Crystal & Symmetry & Case & Theory & Volume [Å³ per atom] & expt. \\
\hline
YSc4Al2N7 & I4mm & -1.6% biaxial strain in the (100) plane & DFT-PBE & 11.1 & - \\
Hf$_{3}$O$_{8}$Sn & #38 & +2.4% biaxial strain in the (001) plane & PET-MAD-S 1.6+D3(BJ) (machine-learned potential) & 11.6 & - \\
AlBN$_{3}$Y & #63 & - & rev-vdW-DF2 & 11.0 & - \\
HgIPZn & #25 & -1% biaxial strain in the (001) plane & DFT (LDA) & 26.8 & - \\
C$_{4}$Ta$_{3}$W & #221 & - & MACE-MPA-0 (machine-learned potential) & 11.0 & - \\
B$_{6}$Co$_{21}$Fe$_{2}$ & #225 & - & DFT-PBE & 9.7 & - \\
cadmium metaarsenate & #162 & - & DFT-PBEsol & 11.2 & volume 10.91 Å³/atom (293 K, diffraction) \\
SrCaCd4Bi4 & P2/m & -1.5% biaxial strain in the (001) plane & PET-MAD-S 1.6 (machine-learned potential) & 31.3 & - \\
AlGaInP$_{3}$ & #156 & - & PBE+D3 & 22.2 & - \\
NiRuTaTi & #216 & at 2 GPa & MACE-MPA-0 (machine-learned potential) & 14.7 & - \\
ordered Sn$_{0.5}$Si$_{0.5}$O$_{2}$ & #4 & +2% biaxial strain in the (001) plane & DFT-PBE & 19.0 & - \\
IrSi$_{2}$ & #225 & +2.4% uniaxial strain along [001] & PET-OMAD-S (machine-learned potential) & 15.3 & - \\
AlN$_{8}$Sc$_{6}$Y & #25 & - & DFT-PBE & 11.6 & - \\
cobalt(II) metavanadate & #12 & - & DFT-PBEsol & 12.4 & CoV2O6 (C2): volume 11.12 Å³/atom (diffraction) \\
titanium orthosilicate & #109 & at 6 GPa & DFT (r2SCAN) & 8.9 & - \\
dicopper telluride & #63 & - & DFT (r2SCAN) & 20.7 & - \\
B$_{3}$GaIn$_{4}$N$_{8}$ & #156 & - & DFT (r2SCAN) & 11.4 & - \\
Ga$_{3}$InSSe$_{3}$ & #156 & +1.2% biaxial strain in the (0001) plane & PBE+D3(BJ) & 25.4 & - \\
Ni$_{2}$TiZn & #47 & - & optB88-vdW & 12.6 & - \\
CrN$_{2}$Nb & #187 & spins alternating (10-10) planes & DFT-PBEsol & 9.4 & - \\
Nb4CN3 & P3m1 & -0.75% biaxial strain in the (0001) plane & PET-MAD-S 1.6 (machine-learned potential) & 13.4 & - \\
Ca$_{2}$O$_{4}$Ta & #64 & - & DFT (r2SCAN) & 13.3 & - \\
TiTaAl2 & P3m1 & - & DFT-PBE & 17.2 & - \\
platinum digermanide & #64 & - & DFT (LDA) & 17.2 & PtGe2 (Pnnm): volume 17.39 Å³/atom (diffraction) \\